First-principles data

Q: What does PBEsol give for Zr2V2W3 (R-3m)?
A: The V/N is 16.2 Å³ per atom.

Task: estimate the WC result for SnSi2Ge3 (I-4m2) (-1% uniaxial strain along [001]) (remark: doubtful: the gap is so narrow that the bands may be crossed or inverted).
Answer: theoretical energy gap 0.11 eV

Task: estimate the r²SCAN result for Sc3CoAl3Ga2 (P-62m).
Answer: V/N 17.0 Å³ per atom

Q: What does r²SCAN give for SrCaO4 (C2) (+1.5% biaxial strain in the (001) plane)?
A: The cell length a is 7.127 Å, the lattice parameter b is 3.797 Å, the cell parameter along the c axis is 7.183 Å, the ρ is 3.742 g/cc, the average nearest-neighbor distance is 1.825 Å and the distance from strontium to the closest atom in its first coordination shell is 2.535 Å.

Task: estimate the r²SCAN result for GdScCu2O2Te2 (P4mm).
Answer: formation enthalpy -1.90 eV per atom

Task: estimate the PBEsol result for YTeF (P-6m2).
Answer: frequency of the lowest Γ-point optical mode (negative values denote imaginary frequencies) 139.6 cm-1 and phonon thermal conductivity along the c-axis at 300 K 6.257 W/(m·K)

Task: estimate the HSE06+BSE result for Ba3MoO6 (C2/m).
Answer: lowest direct exciton binding energy 1.266 eV and lowest dipole-allowed exciton energy 2.920 eV

Task: estimate the TASK result for B2ClBr5 (Pm) (at 4 GPa).
Answer: theoretical minimum vertical band gap 4.777 eV

Q: What does PBEsol give for Sc2Rh3Ge (R-3m)?
A: The electrical resistivity at 300 K is 41.0 μΩ cm.

Task: estimate the LDA result for MgY2Rh2 (Immm) (at 6 GPa).
Answer: average DOS within approximately ±0.2 eV of the Fermi level 0.519 states/eV per atom

Q: What does PBEsol give for Ba3Ca (P4/mmm)?
A: The theoretical energy gap is 0.00 eV.

Q: What does SG4 give for Ti3Co2Ag3 (P-62m)?
A: The average DOS within approximately ±0.2 eV of the Fermi level is 0.637 states/eV per atom.

Q: What does PET-OMat-S (machine-learned potential) give for cubic boron arsenide (+1.6% uniaxial strain along [110], other dimensions held)?
A: The frequency of the lowest Γ-point optical mode (negative values denote imaginary frequencies) is 667.5 cm-1.

Q: What does SCAN give for Si2C3 (I-4m2) (at 2.5 GPa)?
A: The V/N is 9.3 Å³ per atom.

Task: estimate the r²SCAN result for BaFe2PAs (I4mm) (+0.75% uniaxial strain along [100]).
Answer: cell parameter along the c axis 12.53 Å, ρ 6.323 g/cc, average nearest-neighbor distance 2.442 Å, distance from arsenic to the closest atom in its first coordination shell 2.299 Å, largest As–ligand distance in the first coordination shell 2.306 Å and mean lateral strain ε_lat -0.231 %

Task: estimate the PBEsol result for ZnCu3 (Fm-3m).
Answer: V/N 11.8 Å³ per atom

Q: What does HSE06 give for In2AlGaP2Sb2 (Cm) (-0.8% biaxial strain in the (010) plane)?
A: The theoretical energy gap is 1.14 eV.

Task: estimate the revM06 result for cubic sodium antimonide (Fm-3m) (+1% uniaxial strain along [001], other dimensions held).
Answer: theoretical energy gap 2.63 eV
Experiment gives Na3Sb (hexagonal, Na3As type, P63/mmc) a band gap of 1.1 eV (n-type).

Task: estimate the r²SCAN+D3(BJ) result for CaMgVI6 (P312) (+1% biaxial strain in the (0001) plane).
Answer: maximum local spin moment 2.796 μB, strain energy Es 1.191 meV/atom and mean in-plane stress σ∥ (positive = tensile) 0.522 GPa

Q: What does HSE06 give for zirconium monoarsenide (R3m) (remark: doubtful: it includes the strain energy of another functional's geometry)?
A: The ΔE (vs. P63/mmc phase) is 37.77 meV/atom.

Task: estimate the HSE06 result for V3C2N (Immm) (+1.5% biaxial strain in the (001) plane).
Answer: average DOS within approximately ±0.2 eV of the Fermi level 0.431 states/eV per atom

Task: estimate the EAM (force field) result for platinum (R-3m).
Answer: V/N 15.2 Å³ per atom
In the lab, Pt (Fm-3m) shows a volume of 15.09 Å³/atom (diffraction).

Task: estimate the PET-OMat-S (machine-learned potential) result for Ti3PtCo2 (P4/mmm).
Answer: modulus of rigidity (Hill average) 51.66 GPa, modulus of elasticity (Hill average) 140.8 GPa, second-order elastic constant C11 227.9 GPa, second-order elastic constant C12 124.1 GPa, second-order elastic constant C13 146.8 GPa and second-order elastic constant C33 257.0 GPa

Task: estimate the r²SCAN result for Rb2CaMgAs2 (P-4m2) (on the lattice of Rb2CaMgSb2).
Answer: average nearest-neighbor distance 3.261 Å and avg. NN distance at the As site (4 neighbors) 2.937 Å